Calculated properties

formula, space group, functional, result, expt.
thortveitite-type nickel pyroarsenate, -, r2SCAN+U, mean atomic volume 11.6 Å³ per atom, "Ni2As2O7 (P1): volume 11.44 Å³/atom (295 K, diffraction)"
CsBeVTe3, P21/m, r2SCAN+rVV10, Bader partial charge averaged over Cs sites 0.77 e; Bader partial charge averaged over Be sites 1.55 e; Bader partial charge averaged over V sites 1.18 e; Bader partial charge averaged over Te sites -1.17 e, -